Formula; Symmetry; System; Functional; Remark; Result; measured
orthorhombic Hf5Nb; Pmm2; -; PBE; doubtful: it includes the strain energy of another functional's geometry; formation energy 0.09 eV/atom; -
SnSi3O8; Immm; +1.5% biaxial strain in the (010) plane; rigid-ion Morse (force field); -; volume 9.4 Å³/atom; -
trigonal Pb4C3Ge; P3m1; -; rev-vdW-DF2; -; theoretical band gap 0.00 eV; -
Ba2TiSnO6; Pmm2; +1.6% uniaxial strain along [001], other dimensions held; r2SCAN; -; "energy relative to the unstrained cell 1.814 meV/atom; uniaxial stress, positive in tension 3.087 GPa"; -
rhombohedral CaBi2SnO6; R-3; (0001)-plane biaxial strain: -0.75%; PBE; -; "lattice constant a 6.053 Å; lattice constant c 14.55 Å; density 7.258 g/cm³; mean distance to the nearest neighbour 2.171 Å; shortest distance from O to its first shell of neighbours 2.099 Å; longest distance from O to its first shell of neighbours 2.478 Å"; -
tetragonal Bi2O2S; I4/mmm; -; MACE-MPA-0 (machine-learned potential); -; "elastic constant C11 164.7 GPa; elastic constant C12 76.74 GPa; elastic constant C13 48.79 GPa; elastic constant C33 152.5 GPa; elastic constant C44 -12.12 GPa"; -
Bi2MnFeO6; P4/mmm; at 16 GPa; PBE; -; change in volume -8.145 %; -
Mo3C2Si; P63/mmc; -; SevenNet-l3i5 (machine-learned potential); -; lowest optical phonon at the zone centre (negative if imaginary) 42.28 cm⁻¹; -
tetragonal CrTlIn2; P4_2/mnm; -; PBE; -; volume 23.7 Å³/atom; -
cubic LaAlO3; Pm-3m; (001)-plane biaxial strain: +1%; PBE; -; theoretical smallest direct gap 3.510 eV; unstrained LaAlO3 (perovskite, R-3c): band gap = 5.6 eV
trigonal ordered W0.5Mo0.5N; P-3m1; -; LDA; -; "density of states within about 0.2 eV of the Fermi level 0.431 states/eV per atom; mean Fermi velocity 7.460 10⁵ m/s"; -
MnP-type RuAs; -; -; LDA; -; density of states within about 0.2 eV of the Fermi level 0.746 states/eV per atom; -
hexagonal Ni3CuIn2; P-6m2; -; PBEsol; -; "lattice constant a 4.269 Å; lattice constant c 5.218 Å; density 9.463 g/cm³; mean distance to the nearest neighbour 2.507 Å; shortest distance from In to its first shell of neighbours 2.465 Å; longest distance from In to its first shell of neighbours 2.792 Å"; -
tetragonal Mn6PtNiN2; P4/mmm; (001)-plane biaxial strain: -2.4%; PET-OMat-S (machine-learned potential); -; volume 11.3 Å³/atom; -
trigonal Ta2W2Se5Te3; P3m1; (0001)-plane biaxial strain: -1.5%; PBE+D3(BJ); -; strain normal to the (0001) plane 0.935 %; -
monoclinic Tl3Cu5O4; Cm; -; MACE-MPA-0 (machine-learned potential); -; volume 18.1 Å³/atom; -
rhombohedral Mg3Zn4O7; R3m; ordered R3m structure with 29% unlike-atom pairs; PBE+D3; -; volume 12.2 Å³/atom; -
monoclinic HfWO5; Pm; (100)-plane biaxial strain: +1.5%; PBE; doubtful; energy relative to the unstrained cell 3.762 meV/atom; -
Ba3CaMg2B3O9F3; R3; -; PBE; -; formation energy -2.98 eV/atom; -
PbZnO2; P21/m; -; rVV10; -; mean distance from the Pb site to its 4 nearest neighbours 2.464 Å; -
zinc-blende InAs; F-43m; +2% biaxial strain in the (110) plane; PBE; -; volume 30.2 Å³/atom; unstrained InAs (F-43m): volume = 27.79 Å³/atom (diffraction)
trigonal Lu2InGaO6; P-3m1; -; MACE-MPA-0 (machine-learned potential); without LO-TO splitting; highest zone-center phonon 627 cm-1; -
4H-SiC; -; -; rev-vdW-DF2; -; volume 10.5 Å³/atom; SiC (R3m): volume = 10.33 Å³/atom (diffraction)
monoclinic Ge2SiN4; Cc; -; r2SCAN; -; "lowest optical phonon at the zone centre (negative if imaginary) 172.1 cm⁻¹; mean electronic relative permittivity 4.958; long-wavelength refractive index (mean over directions) 2.227"; -
tetragonal CaNb2O6; P4_2/mnm; (001)-plane biaxial strain: -3.6%; r2SCAN; -; "lattice constant a 4.697 Å; lattice constant c 9.819 Å; density 4.935 g/cm³; mean distance to the nearest neighbour 1.973 Å; shortest distance from Nb to its first shell of neighbours 1.938 Å; longest distance from Nb to its first shell of neighbours 2.005 Å"; unstrained CaNb2O6 (Pbcn): density = 4.72 g/cm³
LiAlSn2O6; R3; -1.2% biaxial strain in the (0001) plane; SevenNet-l3i5 (machine-learned potential); -; volume 10.8 Å³/atom; -
Sn5GeSi4; Imm2; -2% biaxial strain in the (001) plane; LDA; -; volume 25.9 Å³/atom; -
trigonal GaAlBAs3; P3m1; (0001)-plane biaxial strain: +0.8%; PBE; -; "lattice constant a 3.870 Å; lattice constant c 9.526 Å; density 4.465 g/cm³; mean distance to the nearest neighbour 2.293 Å; shortest distance from Al to its first shell of neighbours 2.419 Å; longest distance from Al to its first shell of neighbours 2.461 Å"; -
La3MnAl2O9; P4/mmm; -; PBE; -; formation energy -3.06 eV/atom; -
monoclinic HfZr2O6; C2; +2.4% strain along [100], no Poisson relaxation; PBEsol; doubtful; hole mass (harmonic mean over directions) 2.123 m_e; -
cubic PtSi; Pm-3m; -; LDA (VWN); doubtful: it includes the strain energy of another functional's geometry; energy relative to the Pnma structure 467.5 meV/atom; -
hexagonal LaNi5In; P6_3/mmc; -; PBE; -; volume 15.1 Å³/atom; -